Formula, Symmetry, System, lab value, Theory, Remark, Result
Ta₂NiMo₆, C2/m, -, -, PET-OMat-S (machine-learned potential), without LO-TO splitting, highest phonon wavenumber at q = 0 (without LO–TO splitting) 248 cm-1
gamma′-TiCo₃, -, -3% (110) biaxial strain, unstrained TiCo3 (Pm-3m): volume = 11.38 Å³/atom (diffraction), DFT (PBEsol), -, mean atomic volume 11 Å^3/atom
NaCu₂VS₄, P4̄2m, uniaxially strained by +2.4% along [110], -, r²SCANh, -, "calculated direct gap Eg,dir 2.001 eV"
C₂H₆N₁₀O₂, P1̄, +1% (001) biaxial strain, -, HSE06+D3, -, longest O–X distance (X = first-shell neighbor) 1.303 angstrom; relative change in the (001) interplanar spacing -0.406 %
La2CuN3, Immm, +1.2% biaxial strain in the (100) plane, -, DFT (PBEsol), -, mean atomic volume 15 Å^3/atom
Ca₄PdSe₆, R3̄c, -, -, mBJ, -, directionally averaged hole effective mass (harmonic mean) 0.381 m_0
Hf₂CoGe, P2₁/m, -, -, r2SCAN meta-GGA, -, mean atomic volume 17 Å^3/atom
Ti₅Al₃C, P6₃/mcm, -, -, r2SCAN meta-GGA, -, D_calc 4.019 g/cc; average nearest-neighbor distance 2.446 angstrom; a-axis length 7.747 angstrom; c-axis lattice parameter 5.284 angstrom; Ti-site bond distance averaged over the first neighbor shell 2.541 angstrom
Fe₂Pt₂PdMn₂Ni, C2/m, -, -, r2SCAN meta-GGA, -, bulk modulus 177 GPa
FeNi₆Zn, P4/mmm, -, -, DFT (PBEsol), -, a-axis length 3.507 angstrom; c-axis lattice parameter 6.973 angstrom; D_calc 9.167 g/cc; average nearest-neighbor distance 2.454 angstrom
TiW₂Mo₄Al, R3m, uniaxially strained by +1% along [0001], -, DFT (PBEsol), -, calculated band-gap energy 0.0 eV
3R-MoSe₂, -, -, -, rev-vdW-DF2, -, mean atomic volume 20 Å^3/atom
Rb₃K₂LiAs₂, R3̄m, -, -, DFT (PBEsol), doubtful, directionally averaged hole effective mass (harmonic mean) 1.519 m_0
W₄Mo₃, I4/mmm, -, -, EAM (force field), without LO-TO splitting, highest phonon wavenumber at q = 0 (without LO–TO splitting) 232 cm-1
C₁₀H₁₀Br₄N₂Pt, C2/m, sheared by +1.5% between the [001] and [010] axes, -, RS-DDH+SOC, -, calculated band-gap energy 2.4 eV
NaMnO2, P2/c, -0.75% uniaxial strain along [001], unstrained NaMnO2 (C2/m): ordered moment = 2.92 μB (for Mn), HSE06 hybrid DFT, -, maximum local spin moment 3.713 μB
Ga₂AlN₂P, P6₃mc, -, -, r²SCAN+rVV10, -, mean atomic volume 14 Å^3/atom
CsKTeSe, P3m1, uniaxially strained by +2.4% along [112̄0], -, mTASK, -, effective mass of electrons 0.48 m_0
Cu₂GeS₂Te, Imm2, -, -, DFT (PBEsol), -, lowest optical phonon frequency at Γ (imaginary shown as negative) 65.08 cm-1
Sb₂AsTe, C2/m, sheared by +4.5% between the [010] and [100] axes, -, r²SCAN+SOC, -, density of states within about 0.4 eV of the Fermi energy 0.531 states/eV per atom
SrPb₂SnTe₃S, Pm, same cell size and shape as CaPb₂SnTe₃S, -, HSE06 hybrid DFT, -, effective mass of electrons 0.28 m_0
CsICl₆, R3̄, -, -, PBEsol+D3(BJ), -, effective mass of electrons 1.06 m_0
Mg4ZnCdS6, C2, -, -, DFT (PBEsol), -, directionally averaged hole effective mass (harmonic mean) 0.482 m_0; median optical excitation energy 5.772 eV
AuNiGa₂, P3m1, -, -, DFT (PBEsol), -, density of states within about 0.2 eV of the Fermi energy 0.427 states/eV per atom